2H-TaS2 [P63/mmc], sheet, 3 layers
functional: rev-vdW-DF2
work function: 6.15 eV
observed: TaS2 (P63/mmc): work function = 5.6 eV

RbZnP [P-6m2], (11-20) surface, 10.1 Å film
functional: SG4
electron affinity: 2.05 eV

Sc5CuZn4 [P4/mmm, no. 123], V_{Sc}^0 center (site 3 of 3), supercell of 40 atoms
functional: DFT (r2SCAN)
mean outward shift of the defect site's first shell of neighbours: -0.075 Å
largest shift of a host atom: 0.816 Å

Hf2ZrMo3N6 [P-62m], (10-10) surface, 8.8 Å film
functional: DFT-PBEsol
density of states within about 0.2 eV of the Fermi level: 0.453 states/eV per atom

Sc3ZrSn2N2 [P3m1], neutral Sn vacancy (next to 3 Sc, 6 Sn and 3 Zr), 32-atom cell
functional: HSEsol
density of states within about 0.4 eV of the Fermi level: 0.362 states/eV per atom

Cs2MnCl4 [C2/m, no. 12], Mn_{i}^0 center, supercell of 28 atoms
functional: HSEsol
theoretical gap between filled and empty levels: 0.992 eV
net spin moment of the cell: 3 μB
largest spin moment on one atom: 4.516 μB

(101) TiNb4Ge3 surface [I4/mcm, no. 140], t_film = 6.7 Å
functional: DFT-PBEsol
density of states within about 0.2 eV of the Fermi level: 0.838 states/eV per atom

TaW3S5Se3 [Pm, no. 6], V_{S}^0 center (site 2 of 5), supercell of 24 atoms
functional: r2SCAN+D3(BJ)
mean outward shift of the defect site's first shell of neighbours: -0.034 Å
largest shift of a host atom: 0.058 Å

GaAl4PSb4 [Imm2, no. 44]
functional: PET-MAD-S 1.6 (machine-learned potential)
elastic Debye temperature: 295.9 K

WMo2VS8 [P3m1, no. 156]
functional: r2SCAN+D3(BJ)-ATM
density of states within about 0.4 eV of the Fermi level: 0.103 states/eV per atom
spin polarisation near the Fermi level: -48.74 %
largest spin moment on one atom: 0.956 μB

hexagonal BaTiO3, As_{O} center (site 1 of 2), 1 in every 18 substituted
functional: DFT (r2SCAN)
remark: doubtful: the moment doesn't fit the electron count, so bands are partly filled on this k-mesh
net spin moment of the cell: 0.760 μB
largest spin moment on one atom: 0.363 μB

(100) AuCu2Zn surface [I-4m2, no. 119], t_film = 5.6 Å
functional: optB88-vdW
theoretical band gap: 0.00 eV